- HfNbC₂ (P4/mmm, #123): PBEsol volume 11.6 Å³ per atom
- CePbAl₂O₆ (R32, #155), biaxially strained by -3.6% in the (0001) plane: PBE strain normal to the (0001) plane 2.024 %
- GeSi₂ (Cm, #8): PBEsol bulk modulus 85 GPa
- LuGaO₃ (P6₃cm, #185): PBEsol bulk modulus 177 GPa
- CdZnTe₂ (P3m1, #156), biaxially strained by +0.8% in the (0001) plane: MACE-MPA-0+D3(BJ) (machine-learned potential) energy relative to the unstrained cell 1.092 meV/atom, mean in-plane stress, positive in tension 0.670 GPa
- Sn₂SSe₃ (P3̄m1, #164): PBE+D3(BJ) density 5.933 g/cm³, mean distance to the nearest neighbour 2.762 Å, lattice constant a 3.781 Å, lattice constant c 22.89 Å, mean distance from the Sn site to its 6 nearest neighbours 2.778 Å
- Ni₄GeSi₃ (P2₁, #4): r2SCAN formation energy -0.28 eV per atom
- LiBaFeF₆ (P3̄1c, #163): PBE+U magnetic moment 0.56 μB per atom
- Hg₄PbSiP₄ (Amm2, #38): PET-OMAD-S (machine-learned potential) (remark: doubtful: the cell's symmetry or starting geometry may have kept it from a lower structure) volume 23.1 Å³ per atom
- Mn₃Co₃Sn₂ (Amm2, #38), (001) biaxial strain, ε∥ = -3%, ε⊥ = 0: LDA density of states within about 0.2 eV of the Fermi level 1.320 states/eV per atom, spin polarisation near the Fermi level -17.01 %, largest spin moment on one atom 1.884 μB
- orthorhombic Ni₃As₂O₈: PBE+U volume 10.9 Å³ per atom; vs measured: volume 10.51 Å³/atom (diffraction)
- Fe2Pt2PdNi3 (Pmm2), -4.5% uniaxial strain along [001], other dimensions held: PBEsol mean distance to the nearest neighbour 2.508 Å, shortest distance from Ni to its first shell of neighbours 2.483 Å, longest distance from Ni to its first shell of neighbours 2.624 Å
- CaCd₂Sb₂ (P3̄m1, #164): PBEsol0 (remark: doubtful: the step to a band edge, which was taken from another method's bands, may not hold here) theoretical smallest direct gap 1.236 eV
- SnGe₃Se₄ (Pm, #6), under uniaxial strain of -1% in the [100] direction: LDA electron effective mass 0.17 electron masses
- TaSnSe4, sheet: PBEsol work function 5.33 eV
- MgZnAsF (P-6m2): PBE+D3 volume 19.1 Å³ per atom
- Mn₂SSe (P6̄m2, #187), at 10 GPa: PBEsol magnetic moment 0.00 μB per atom
- YSc2N3 (Immm), -0.5% uniaxial strain along [100]: r2SCAN lowest optical phonon at the zone centre (negative if imaginary) 170.6 cm⁻¹
- SrCaZr2O6 (P4/mmm): r2SCANh theoretical band gap 4.71 eV
- SrLaGaO₄ (I4mm, #107): PW91 theoretical band gap 3.37 eV
- AgPbAs (P4₂/mmc, #131): PW91 theoretical band gap 0.00 eV
- CoBN₂ (P6̄m2, #187): WC density of states at the Fermi level 0.395 states/eV per atom, mean Fermi velocity 5.578 10⁵ m/s
- MgZnO₂ (P3m1, #156), biaxially strained by +3% in the (0001) plane: revPBE hole mass (harmonic mean over directions) 0.790 m_e, energy relative to the unstrained cell 10.33 meV/atom, mean in-plane stress, positive in tension 3.800 GPa
- HfZr₂TiO₈ (C222, #21), biaxially strained by +1.2% in the (001) plane: PW91 energy relative to the unstrained cell 2.144 meV/atom, mean in-plane stress, positive in tension 2.122 GPa